DFT results

| Crystal | Space group | Case | Method | Remark | Result | measured |
|---|---|---|---|---|---|---|
| NaBiS2 | R-3m | (11-20) surface, 6.0 Å film | HSE06@PBE | - | computed lowest direct bandgap 1.030 eV | NaBiS2 (alloy, Fm-3m): band gap = 1.4 eV (nanostructure, optical absorption) |
| PdSeS | P21/c | neutral Pd-on-Se antisite, 24-atom cell | rev-vdW-DF2 | - | mean outward NN displacement Δr around the defect -0.141 Å; maximum host-atom displacement 0.506 Å | - |
| IrTe2 | P-3m1 | - | PBE | - | mean density of states in a window of roughly ±0.2 eV centred on EF 0.613 states/eV per atom; mean magnitude of the group velocity on the Fermi surface 5.310 10⁵ m/s | - |
| ordered Mg0.25Cd0.75Se0.5Te0.5 | Pm, no. 6 | - | PBEsol | - | volume 30.6 Å³ per atom | - |
| ordered MgGe0.5Si0.5O3 | R3, no. 146 | - | PBE+D3(BJ) | - | computed electronic band gap 4.22 eV | - |
| ordered HgS0.5Se0.5 | P3m1, no. 156 | - | PBEsol | - | ΔEf -0.20 eV per atom | - |
| Fe2CoPd | P4/mmm | (110) surface, 7.6 Å film | revPBE | - | mean density of states in a window of roughly ±0.2 eV centred on EF 0.868 states/eV per atom; largest atomic spin magnetic moment 2.997 μ_B | - |
| Ga3AsSb2 | Imm2 | - | WC | doubtful: it includes the strain energy of another functional's geometry | ΔEf -0.18 eV per atom | - |
| SrFe2As2 | I4/mmm | (101) surface, 3.8 Å film | LDA | - | VBM depth below vacuum 4.55 eV | - |
| Ni2Ag3 | C2/m, no. 12 | (100) slab, 3.8 Å thin film | LDA | - | workfunction 4.85 eV | - |
| PtNiGeSi | P2_1/m, no. 11 | neutral Ge-on-Pt antisite defect (Ge_Pt), 32-atom host supercell, chemical potentials taken from the elemental phases | AM05 | doubtful: it includes the strain energy of another functional's geometry | defect formation energy 2.37 eV | - |
| AgInGe2O6 | R-3, no. 148 | (11-20) slab, 5.2 Å thin film | PBEsol | - | average distance from each atom to its closest neighbor 1.864 Å; film thickness measured between the outermost atomic centers 4.193 Å; minimum nearest-neighbour distance 1.726 Å | - |
| Ge3Si | P3m1 | (11-20) surface, 9.9 Å film, hydrogen-capped | PW91 | - | VBM depth below vacuum 4.59 eV | - |
| CsFe2As2 | I4/mmm, no. 139 | (101) slab, 3.6 Å thin film | PW91 | - | magnetization M 0.90 μB/atom | - |
| NaTl-type LiZn | - | - | PBE | - | computed electronic band gap 0.00 eV | - |
| GeSi2 | C2/m, no. 12 | (100) slab, 11.7 Å thick hydrogen-passivated film | HSE06 | - | computed electronic band gap 1.66 eV | - |
| LuThAl6 | P-6m2, no. 187 | neutral N interstitial defect (N_i), simulation box of 24 atoms | r2SCAN | - | mean density of states in a window of roughly ±0.4 eV centred on EF 0.365 states/eV per atom | - |
| Mg3ICl5 | P31m, no. 157 | neutral Cu interstitial defect (Cu_i), simulation box of 27 atoms | rev-vdW-DF2 | - | total magnetic moment per cell 0.999 μ_B; largest atomic spin magnetic moment 0.264 μ_B | - |
| Zr2TiSi3O12 | P2, no. 3 | - | SCAN | doubtful | hole eff. mass (directional harmonic avg.) 2.250 m0 | - |
| zinc-blende GaAs | F-43m | (110) surface, 8.0 Å film | HSE06@PBE | - | CBM depth below vacuum 3.74 eV | electron affinity = 4.07 eV (single crystal, (110) face, photoelectric threshold minus gap) |
| Hf2WTiO8 | Cmmm | neutral Hf vacancy, 24-atom cell | LDA | - | mean outward NN displacement Δr around the defect 0.152 Å; maximum host-atom displacement 0.249 Å | - |
| Mg2ZnPd | Fm-3m, no. 225 | (110) slab, 9.1 Å thin film | MACE-MPA-0 (machine-learned potential) | - | surface energy γ 0.84 J/m2 | - |
| TiNb2N3 | Cmcm, no. 63 | (010) slab, 15.3 Å thin film | r2SCAN | - | average distance from each atom to its closest neighbor 2.150 Å; film thickness measured between the outermost atomic centers 14.01 Å; minimum nearest-neighbour distance 2.094 Å | - |
| ZrSeF2 | P4/mmm, no. 123 | Nb-for-Zr substitution (Nb_Zr), 1/8 substitution | r2SCAN | - | substitution energy 3.10 eV | - |
| wurtzite MgO | P63mc | (11-20) surface, 9.9 Å film | PBEsol | - | surface energy γ 1.47 J/m2 | MgO (Fm-3m): surface energy = 1.2 J/m² (experimental) |
| Y2OTe2 | P-6m2, no. 187 | (11-20) slab, 6.0 Å thin film | PBE | - | surface energy γ 0.44 J/m2 | - |
| Ge2Sb4SeTe7 | P1 | neutral Se-on-Ge antisite (site 2 of 2), 28-atom cell, from the pure elements | r2SCAN+rVV10 | doubtful | defect formation energy 0.79 eV | - |
| Al8P7Sb | Cm | - | SevenNet-0 (machine-learned potential) | - | transverse elastic wave velocity in the polycrystal 3.509 km s⁻¹; Debye temperature from elastic constants 419.8 K | - |
| MnBi2Te4 | R-3m, no. 166 | biaxially strained by +3% in the (0001) plane | rev-vdW-DF2 | - | cell length a 4.448 Å; unit-cell parameter c 39.66 Å | unstrained MnBi2Te4 (R-3m): a = 4.331, c = 40.915 Å (powder X-ray diffraction refinement) |
| In3GaAs2Sb2 | P3m1 | - | PET-MAD-S 1.6 (machine-learned potential) | - | volume 30.1 Å³ per atom | - |
| ordered Mg0.25Cd0.5Zn0.25S | P3m1, no. 156 | (11-20) slab, 8.0 Å thin film | PBEsol | - | VBM depth below vacuum 6.15 eV | - |
| Si2CGe | R3m, no. 160 | (11-20) slab, 8.4 Å thin film | SevenNet-l3i5 (machine-learned potential) | - | surface energy γ 0.71 J/m2 | - |